{"formula": "Th3P4-type Th3Sb4", "xc": "r²SCAN", "mean atomic volume [A^3/atom]": 30.3, "lab value": "volume 29.51 Å³/atom (diffraction)"}
{"formula": "SnGeSi2", "sg": "I212121", "xc": "Boltzmann equation in the hybrid HSE06", "coherence fraction κC/κL at 300 K (HSE06, BTE) [%]": 0.15, "highest-to-lowest directional ratio of lattice thermal conductivity κl at 300 K obtained by solving the BTE with HSE06": 1.18, "LTC in the most thermally resistive direction at 300 K from the phonon Boltzmann equation at the HSE06 level [W/(m K)]": 25.00, "phonon ⟨Γ/ω⟩ at 300 K (HSE06, BTE) [%]": 0.40, "directionally averaged HSE06 κL at 300 K [W/(m K)]": 27.7}
{"formula": "Li3Sc4Ni4Zn3Sb7", "sg": "Imm2", "case": "gap: HSE06, wavelength: 193, thickness: 500", "xc": "r²SCAN with independent particles and HSE06's gap, where absorption reaches 1 per μm", "remark": "by direct transitions alone, 0.56 eV above the indirect gap", "absorption onset (α = 1 μm⁻¹) [eV]": 0.77}
{"formula": "CdBe5Se6", "sg": "P-4m2", "case": "(101) surface", "xc": "r²SCAN", "remark": "may be polar", "surface energy γ [J/m^2]": 0.56}
{"formula": "CaLaO2", "sg": "R-3m", "xc": "r²SCAN, for the best-conducting or the mean polarisation", "photon energy at which the interband ε2 reaches 1 for the best-conducting or the mean polarization [eV]": 0.54, "lowest plasmon energy ħω_p (highest-conductivity or averaged polarization) [eV]": 2.47}
{"formula": "OsZnGe", "sg": "I4mm", "case": "temperature: 300", "xc": "Boltzmann equation in PET-MAD, on a structure that the potential relaxed and DFT didn't", "relative weight of the Wigner coherence term in κ_lat at 300 K (BTE with an ML interatomic potential) [%]": 1.23, "relative weight of the four-phonon channel in the scattering of phonons that carry heat, from MLIP-based Boltzmann transport at 300 K [%]": 7.7, "κ-weighted median phonon MFP (MLIP, BTE, 300 K) [nm]": 12.2, "a-axis lattice thermal conductivity at 300 K (BTE, machine-learned potential) [W/(m K)]": 7.40, "lattice thermal conductivity along the b axis at 300 K from the Boltzmann transport equation with a machine-learning potential [W/(m K)]": 7.40, "κph ∥ c (300 K, BTE, ML potential) [W/(m K)]": 7.52}
{"formula": "ordered GaSb0.75As0.25", "sg": "I-42m, #121", "xc": "r²SCAN", "net magnetization [μB per atom]": 0.00}
{"formula": "Y4CdMo3O16", "sg": "P2/c", "xc": "r²SCAN", "crystal density [g/cm³]": 5.51, "cohesive energy [eV per atom]": 6.21}
{"formula": "GaTe", "sg": "I4/mcm, #140", "xc": "HSE", "calculated energy band gap [eV]": 0.38, "lab value": "GaTe (layered, C2/m): band gap 1.8 eV (0 K)"}
{"formula": "Li13Mg3Pd5Ge5Te3", "sg": "R3m, #160", "xc": "r²SCAN+rVV10", "ΔEf [eV per atom]": -0.70}
{"formula": "Sr8Bi4OF2", "sg": "I4/mmm, #139", "xc": "r²SCAN+rVV10", "elastic shear modulus [GPa]": 28, "elastic modulus (E) [GPa]": 70}
{"formula": "GeIrSe", "sg": "P21/c", "xc": "r²SCAN+rVV10", "ΔEf [eV per atom]": -0.51}
{"formula": "Sc2O2Te", "sg": "P-3m1, #164", "case": "temperature: 300", "xc": "r²SCAN", "4-phonon to total scattering rate ratio for heat-carrying modes (phonon BTE, r2SCAN, 300 K) [%]": 5.0, "r2SCAN BTE mean free path Λ50 at 50% thermal conductivity accumulation at 300 K [nm]": 31.3, "lattice thermal conductivity enhancement on isotopic purification at 300 K (r2SCAN) [%]": 1.7}
{"formula": "ZnSc8Hf3Ti4N16", "sg": "R3m, #160", "xc": "r²SCAN, for the best-conducting or the mean polarisation", "lowest plasmon energy ħω_p (highest-conductivity or averaged polarization) [eV]": 1.93}
{"formula": "Nb2Mo2C3", "sg": "C2/m, #12", "xc": "r²SCAN", "DOS(EF) [per eV per atom]": 0.471}
{"formula": "TlPbMn2SeBr5", "sg": "Amm2, #38", "xc": "r²SCAN+U+rVV10", "mean atomic volume [A^3/atom]": 27.7}